{"compound": "GaSc3O6", "space_group": "R3", "method": "DFT-PBEsol", "computed direct gap E_g,dir [eV]": 4.386}
{"compound": "Pb₂Pt₂YGd", "space_group": "R3m", "method": "WC", "computed bandgap [eV]": 0.00}
{"compound": "3C-SiC", "space_group": "F4̄3m", "system": "uniaxially strained by +3.6% along [110], zero transverse strain", "method": "MACE-MPA-0 (machine-learned potential)", "strain energy E_s [meV/atom]": 19.53, "uniaxial stress (+ tensile, − compressive) [GPa]": 16.05}
{"compound": "GeBi₂Te₄", "system": "2D form", "method": "SCAN", "remark": "doubtful", "ionization potential (IP) [eV]": 5.39}
{"compound": "BaHF", "space_group": "F4̄3m", "method": "GW (G₀W₀@PBE)", "computed direct gap E_g,dir [eV]": 6.392}
{"compound": "NaHSO4", "space_group": "P21/c", "system": "+2.4% shear strain between [100] and [010]", "method": "DFT-PBE", "remark": "doubtful", "hole effective mass m_h* harmonically averaged over directions [m0]": 8.311}
{"compound": "Ni₂PtCoSi₄", "space_group": "Pm", "system": "+2% (010) biaxial strain", "method": "PET-OMat-S (machine-learned potential)", "volume [Å^3/atom]": 13.0}
{"compound": "GaMnGe", "space_group": "P4/nmm", "system": "-1% (100) biaxial strain", "method": "DFT-PBE", "volume [Å^3/atom]": 15.1}
{"compound": "ordered InTe₀.₂₅Se₀.₂₅S₀.₅", "space_group": "P3m1", "method": "rVV10", "mass density [g/cm3]": 4.982, "average nearest-neighbor distance ⟨d_NN⟩ [angstrom]": 2.689, "lattice parameter along the a axis [angstrom]": 4.119, "c [angstrom]": 16.55, "average of the 4 shortest interatomic distances from the In site [angstrom]": 2.727}
{"compound": "TaSe₂", "space_group": "P6₃/mmc", "method": "PBE+D3(BJ)", "bulk modulus [GPa]": 51, "experiment": "TaSe2 (phase not stated): bulk modulus 44 GPa"}
{"compound": "ordered In₀.₈₇₅Ga₀.₁₂₅Te₀.₅Se₀.₅", "space_group": "Pm", "system": "uniaxial strain ε = +2% along [100]", "method": "r2SCAN+D3(BJ)", "longest Ga–X distance (X = first-shell neighbor) [angstrom]": 2.637, "avg. transverse strain ε_T [%]": -0.593}
{"compound": "Ti2NbN3", "space_group": "Cmmm", "method": "vdW-DF-cx", "mean density of states in a window of roughly ±0.4 eV centred on E_F [states/eV per atom]": 0.416, "relative energy E_rel (reference: I4/mmm ordering) [meV/atom]": -3.922}
{"compound": "ordered Ta₀.₅Nb₀.₅MoS₄", "space_group": "Pm", "system": "uniaxial strain ε = -2.4% along [010]", "method": "r2SCAN+D3(BJ)", "lattice parameter along the a axis [angstrom]": 5.691, "lattice parameter b [angstrom]": 3.180, "c [angstrom]": 12.24, "mass density [g/cm3]": 5.485, "average nearest-neighbor distance ⟨d_NN⟩ [angstrom]": 2.414, "shortest Ta nearest-neighbour distance [angstrom]": 2.424}
{"compound": "ThSb₂", "space_group": "P4/nmm", "method": "DFT-r2SCAN", "min. optical phonon freq. at Γ (imag. as negative) [cm⁻¹]": 48.22}
{"compound": "SiS2", "space_group": "P21/c", "method": "B3LYP", "computed bandgap [eV]": 4.44}
{"compound": "polar orthorhombic ZrO₂", "system": "uniaxial strain ε = +3% along [010]", "method": "DFT-PBE", "strain energy E_s [meV/atom]": 9.566, "uniaxial stress (+ tensile, − compressive) [GPa]": 9.102}
{"compound": "SnCoBaSe₄", "space_group": "I4̄", "method": "DFT-PBE", "volume [Å^3/atom]": 30.9}
{"compound": "LiGaO2", "space_group": "P41212", "method": "optB88-vdW", "E_f [eV/atom]": -2.20}
{"compound": "Ba2LaNbO6", "space_group": "C2/m", "method": "PW91", "CBM effective mass [m0]": 0.77}
{"compound": "YSm", "space_group": "P6₃/mmc", "method": "MACE-MPA-0 (machine-learned potential)", "remark": "not the ground state", "volume [Å^3/atom]": 33.0}
{"compound": "clinopyroxene MgGeO3", "space_group": "C2/c", "system": "at 4.5 GPa", "method": "HSE06@PBE", "computed bandgap [eV]": 4.30, "experiment": "MgGeO3 (Pbca) at ambient pressure: optical gap 5.68 eV (polycrystal, 295 K, diffuse reflectance)"}
{"compound": "C40 WSi₂", "system": "-1.2% (0001) biaxial strain", "method": "rSCAN", "remark": "doubtful: the gap is so narrow that the bands may be crossed or inverted", "computed direct gap E_g,dir [eV]": 0.730}
{"compound": "Na₂S", "space_group": "Pnma", "method": "PET-OMAD-S (machine-learned potential)", "E_f [eV/atom]": -1.04, "experiment": "Na2S (Fm-3m): formation enthalpy -373.2 kJ/mol, or -1.289 eV/atom (298 K)"}
{"compound": "Ga₂CaC₂", "space_group": "P2/m", "method": "r2SCAN+rVV10", "E_f [eV/atom]": 0.40}